Computed values

With r²SCAN, we obtain for tetragonal HfIr$_{4}$Zn$_{2}$Sn [No. 123] a single-crystal elastic constant C11 of 320 GPa, a single-crystal elastic constant C12 of 151 GPa, a single-crystal elastic constant C13 of 208 GPa, a single-crystal elastic constant C33 of 253 GPa, a single-crystal elastic constant C44 of 104 GPa and a single-crystal elastic constant C66 of 122 GPa.

Calculations on orthorhombic CaV$_{2}$O$_{6}$ (calcium metavanadate) [No. 21] with r²SCAN yield a single-crystal elastic constant C44 of 13.6 GPa, a single-crystal elastic constant C55 of 15.1 GPa and a single-crystal elastic constant C66 of 17.4 GPa.

With r²SCAN, we obtain for YCu3S3 [R-3] a single-crystal elastic constant C11 of 145 GPa, a single-crystal elastic constant C12 of 56.1 GPa, a single-crystal elastic constant C13 of 49.3 GPa, a single-crystal elastic constant C33 of 154 GPa, a single-crystal elastic constant C44 of 30.1 GPa and a single-crystal elastic constant C14 of 1.2 GPa.

Calculations on orthorhombic Ba$_{2}$GeN [No. 62] with r2SCAN+rVV10 yield a single-crystal elastic constant C44 of 20.6 GPa, a single-crystal elastic constant C55 of 26.7 GPa and a single-crystal elastic constant C66 of 15.8 GPa.

With r²SCAN, we obtain for AlN (aluminium nitride) a single-crystal elastic constant C11 of 408 GPa, a single-crystal elastic constant C12 of 138 GPa, a single-crystal elastic constant C13 of 105 GPa, a single-crystal elastic constant C33 of 384 GPa and a single-crystal elastic constant C44 of 123 GPa. Experiment gives it a C11 of 390 GPa (wurtzite), a C12 of 149 GPa (wurtzite, 298 K), a C13 of 100 GPa, a C33 of 402 GPa (wurtzite, Brillouin scattering) and a C44 of 118 GPa.

With r²SCAN, we obtain for tetragonal YTaRh$_{2}$ [No. 123] a single-crystal elastic constant C11 of 201 GPa, a single-crystal elastic constant C12 of 131 GPa, a single-crystal elastic constant C13 of 115 GPa, a single-crystal elastic constant C33 of 238 GPa, a single-crystal elastic constant C44 of 38.0 GPa and a single-crystal elastic constant C66 of 49.7 GPa.

With r²SCAN, we obtain for YCo2Zn3 [Imma] a single-crystal elastic constant C44 of 59.0 GPa, a single-crystal elastic constant C55 of 56.8 GPa and a single-crystal elastic constant C66 of 46.3 GPa.

Calculations on Hf6PtBi2 [P-62m] with r²SCAN yield a single-crystal elastic constant C11 of 207 GPa, a single-crystal elastic constant C12 of 101 GPa, a single-crystal elastic constant C13 of 86.3 GPa, a single-crystal elastic constant C33 of 180 GPa and a single-crystal elastic constant C44 of 77.5 GPa.

Calculations on tetragonal CaCoRuB$_{2}$ [No. 119] with r²SCAN yield a single-crystal elastic constant C11 of 198 GPa, a single-crystal elastic constant C12 of 43.6 GPa, a single-crystal elastic constant C13 of 49.5 GPa, a single-crystal elastic constant C33 of 133 GPa, a single-crystal elastic constant C44 of 28.2 GPa and a single-crystal elastic constant C66 of 127 GPa.

Calculations on rhombohedral V$_{12}$Cr [No. 166] with r²SCAN yield a single-crystal elastic constant C11 of 246 GPa, a single-crystal elastic constant C12 of 114 GPa, a single-crystal elastic constant C13 of 119 GPa, a single-crystal elastic constant C33 of 226 GPa, a single-crystal elastic constant C44 of 43.0 GPa and a single-crystal elastic constant C14 of -1.6 GPa.

Calculations on monoclinic La$_{2}$IrGa$_{2}$ [No. 12] with r²SCAN yield a single-crystal elastic constant C44 of 24.3 GPa, a single-crystal elastic constant C55 of 27.0 GPa, a single-crystal elastic constant C66 of 12.1 GPa, a single-crystal elastic constant C15 of 1.7 GPa, a single-crystal elastic constant C25 of 8.8 GPa and a single-crystal elastic constant C35 of 3.0 GPa.

With r2SCAN+rVV10, we obtain for monoclinic Ba$_{6}$P$_{2}$N [No. 14] a single-crystal elastic constant C11 of 40.6 GPa, a single-crystal elastic constant C12 of 15.1 GPa, a single-crystal elastic constant C13 of 16.6 GPa, a single-crystal elastic constant C22 of 55.7 GPa, a single-crystal elastic constant C23 of 22.5 GPa and a single-crystal elastic constant C33 of 33.7 GPa.

Calculations on orthorhombic SrCaCuS$_{3}$ [No. 63] with r²SCAN yield a single-crystal elastic constant C44 of -2.4 GPa, a single-crystal elastic constant C55 of 28.5 GPa and a single-crystal elastic constant C66 of 37.6 GPa.

With r²SCAN, we obtain for cubic Ca$_{12}$Cu$_{6}$Al [No. 204] a single-crystal elastic constant C11 of 47.3 GPa, a single-crystal elastic constant C12 of 19.1 GPa and a single-crystal elastic constant C44 of 12.2 GPa.

With r²SCAN, we obtain for Sc2ZrRu [Imm2] a single-crystal elastic constant C44 of 53.8 GPa, a single-crystal elastic constant C55 of 66.0 GPa and a single-crystal elastic constant C66 of 44.6 GPa.

Calculations on tetragonal YNi$_{2}$IrB [No. 123] with r²SCAN yield a single-crystal elastic constant C11 of 291 GPa, a single-crystal elastic constant C12 of 117 GPa, a single-crystal elastic constant C13 of 95.7 GPa, a single-crystal elastic constant C33 of 415 GPa, a single-crystal elastic constant C44 of 30.7 GPa and a single-crystal elastic constant C66 of 42.4 GPa.